SrMn2As2 (I4/mmm) by r²SCAN -> maximum local magnetic moment 3.88 Bohr magnetons, magnetic polarization J 0.00 T, E(lowest non-FM order) − E(FM) -445 meV per magnetic atom [measured: SrMn2As2 (trigonal CaAl2Si2-type, P-3m1): ordered moment = 3.6 μB (for Mn, neutron diffraction)]
W4CrFePtCu (P21/m) by r²SCAN -> maximum local magnetic moment 3.22 Bohr magnetons, magnetic polarization J 0.00 T, absolute DOS spin polarization at E_F 0.00 %, E(lowest non-FM order) − E(FM) -156 meV per magnetic atom
Ni2V2O7 (Fdd2) by r²SCAN+U -> maximum local magnetic moment 1.68 Bohr magnetons, magnetic polarization J 0.00 T, E(lowest non-FM order) − E(FM) -1 meV per magnetic atom
V3As2O9 (P21) by r²SCAN+U -> maximum local magnetic moment 0.73 Bohr magnetons, magnetic polarization J 0.20 T, E(lowest non-FM order) − E(FM) 1 meV per magnetic atom
Mg4Ni2MnO8 (Pmmn) by r²SCAN+U -> maximum local magnetic moment 2.64 Bohr magnetons, magnetic polarization J 0.00 T, E(lowest non-FM order) − E(FM) -31.6 meV per magnetic atom
Nb2Mn (Cmmm) by r²SCAN (remark: the magnetic order is undecided) -> maximum local magnetic moment 3.40 Bohr magnetons, magnetic polarization J 0.09 T, absolute DOS spin polarization at E_F 7 %, E(lowest non-FM order) − E(FM) -28 meV per magnetic atom
GaRuO4 (P21/c) by r²SCAN -> maximum local magnetic moment 1.40 Bohr magnetons, magnetic polarization J 0.00 T, E(lowest non-FM order) − E(FM) -157 meV per magnetic atom
Mn3N (P6322) by r²SCAN -> maximum local magnetic moment 3.11 Bohr magnetons, magnetic polarization J 0.00 T, absolute DOS spin polarization at E_F 0.00 %, E(lowest non-FM order) − E(FM) -100 meV per magnetic atom